| crystal | symmetry | case | method | remark | result | experiment |
|---|---|---|---|---|---|---|
| RuHfPb2O6 | P4/mmm, tetragonal | at 6 GPa | hybrid DFT (HSE06) | - | computed electronic band gap 0.00 eV | - |
| In2AlP3 | P-3m1 | - | DFT-PBEsol | - | cell volume per atom 18.9 Å^3/atom | - |
| NaBr2F | P4/mmm | - | WC | - | cell volume per atom 23.8 Å^3/atom | - |
| GeSiO4 | Cmmm, orthorhombic | uniaxial [100] strain of +0.8% | PBE+D3 | - | conduction-band effective mass 0.31 mₑ | - |
| Al2PAs | P-4m2, tetragonal | applied [100]–[001] shear of +5.4% | DFT-PBEsol | without LO-TO splitting | ω_max(Γ) 418 cm-1 | - |
| TiSiO4 | F-43m | at 4 GPa | DFT-PBEsol | - | low-frequency dielectric constant 4.8 | Ti0.5Si0.5O2 (alloy): static permittivity 23 (sol-gel film calcined at 600 C, 0.5 kHz to 13 MHz, approximate) |
| Al4PSb3 | Pmm2, orthorhombic | (001) plane strained biaxially by +1% | DFT-PBEsol | without LO-TO splitting | ω_max(Γ) 389 cm-1 | - |
| Al4Se3S | P3m1, trigonal | - | MACE-MPA-0+D3(BJ) (machine-learned potential) | - | c44 10.80 GPa | - |
| Tl2PbGeTe2 | - | two-dimensional structure, uniaxial strain of -2.4% parallel to the shortest primitive vector | DFT-PBE | doubtful | electron work function 5.02 eV | - |
| MoSSe | - | two-dimensional structure | HSEsol | doubtful | VBM depth below vacuum 6.52 eV | - |
| NbLiO3 | C2/m, monoclinic | - | DFT-PBEsol | - | cell volume per atom 11.9 Å^3/atom | NbLiO3 (R3c): volume 10.61 Å³/atom (293 K, diffraction) |
| Al2GaScO6 | P-3m1, trigonal | - | DFT (r2SCAN) | - | directional harmonic mean hole mass ⟨1/mh*⟩⁻¹ 0.899 mₑ | - |
| NiCo2Ir | P-6m2, hexagonal | - | DFT-PBE | - | magnetization M 1.16 Bohr magnetons per atom | - |
| SnSi3O8 | Cmmm | +2.4% uniaxial strain along [100] | DFT-PBEsol | - | cell volume per atom 9.0 Å^3/atom | - |
| RuPbO3Se | Amm2, orthorhombic | - | DFT-PBE | doubtful: it includes the strain energy of another functional's geometry | ΔEf -0.58 eV atom⁻¹ | - |
| Gd3Au3Ga8 | Immm | - | PBE+U | - | magnetization M 1.54 Bohr magnetons per atom | - |
| Al4C2Si | R3m, rhombohedral | - | PET-MAD-S 1.6 (machine-learned potential) | - | cell volume per atom 13.7 Å^3/atom | - |
| AlGa3In2Sb6 | Cm, monoclinic | - | PET-MAD-S 1.6 (machine-learned potential) | - | G_VRH 25.79 GPa; Young's modulus (Voigt–Reuss–Hill average) 65.26 GPa | - |
| Cu2SSe | P-6m2 | at 4 GPa | DFT (LDA) | - | cell volume per atom 14.6 Å^3/atom | - |
| SnZrHfGeO8 | I-4, tetragonal | - | DFT-PBEsol | - | cell volume per atom 10.8 Å^3/atom | - |
| VGaS2Se2 | P-4m2, tetragonal | (001) plane strained biaxially by -1.5% | DFT (LDA) | - | magnetization M 0.16 Bohr magnetons per atom | - |
| ilmenite-type ZnSiO3 | R-3 | - | vdW-DF2 | doubtful: it includes the strain energy of another functional's geometry | ΔEf -2.18 eV atom⁻¹ | ZnSiO3 (phase not stated): formation enthalpy -1260 kJ/mol, or -2.612 eV/atom (298 K) |
| Zn2SSe | P3m1, trigonal | uniaxial [0001] strain of +0.5% | MACE-MPA-0 (machine-learned potential) | - | strain energy Es 0.166 meV atom⁻¹; uniaxial stress (+ tensile, − compressive) 0.499 GPa | - |
| RuBi2PbO6 | Pmm2, orthorhombic | at 12 GPa | SCAN | - | DOS near EF (about ±0.2 eV) 0.270 states/eV per atom | - |